Cd2SeSO8 (Amm2), -1.6% biaxial strain in the (001) plane by HSE06@PBE => calculated direct band gap 4.226 eV
MoZrN2 (P4/mmm, #123), on the lattice of ZrHfN2 by MACE-MPA-0 (machine-learned potential) => K0 198 GPa
Ga2SeS (P6_3mc, #186) by PBE+D3(BJ) => mean atomic volume 23 Å3/atom
hcp yttrium by PBEsol+SOC => average DOS within approximately ±0.2 eV of the Fermi level 1.991 states/eV per atom
2H-aluminum nitride by DFT (PBEsol) => energy difference ΔE with respect to the zincblende phase -21.75 meV atom⁻¹
B4 magnesium oxide by HSE06@PBE => calculated direct band gap 5.066 eV; vs expt.: MgO (magnesia, Fm-3m): band gap = 7.8 eV
HfO2 (P42/nmc), at 4 GPa by DFT (PBEsol) (remark: doubtful) => static dielectric constant κ 44; vs expt.: HfO2 (phase not stated) at ambient pressure: static permittivity = 25 (bulk value)
Eu3Pd7C2 (R-3m) by PBE+U => unit-cell parameter a 5.666 angstrom, cell length c 22.85 angstrom
delta-molybdenum mononitride (P6_3mc, #186), -1% uniaxial strain along [0001] by PET-OMat-S (machine-learned potential) => mean atomic volume 10 Å3/atom; vs expt.: unstrained MoN (P63mc): volume = 10.01 Å³/atom (diffraction)
fluorite-type silica (Fm-3m, #225) by DFT (PBEsol) => mean atomic volume 8 Å3/atom; vs expt.: SiO2 (P3221): volume = 12.58 Å³/atom (298 K, diffraction)
Zn6SSe3Te2 (P3m1, #156), at 1.5 GPa by PW91 => mean atomic volume 24 Å3/atom
TiWTe8 (P422), +2.4% biaxial strain in the (001) plane by MACE-MPA-0 (machine-learned potential) => mean atomic volume 30 Å3/atom
NiAuO2 (P6_3/mmc, #194), +3% uniaxial strain along [1-100] by DFT (PBEsol) => unit-cell parameter a 2.979 angstrom, cell length c 11.99 angstrom, density 10.61 g/cm³, average nearest-neighbor distance ⟨dNN⟩ 1.959 angstrom, minimum distance from Au to its nearest neighbors 2.042 angstrom, distance from Au to its farthest first-shell neighbor 2.042 angstrom
Si3C2Ge (P3m1, #156), at 3 GPa by DFT-LDA => mean atomic volume 13 Å3/atom
V4CuCaO12 (P-1, #2), +0.75% biaxial strain in the (001) plane by DFT-LDA => max. atomic spin moment ms 0.000 μB
Hf3S4Se2 (P-3m1, #164), P-3m1 order with 33% unlike pairs by PET-MAD-S 1.6+D3(BJ) (machine-learned potential) => mean atomic volume 23 Å3/atom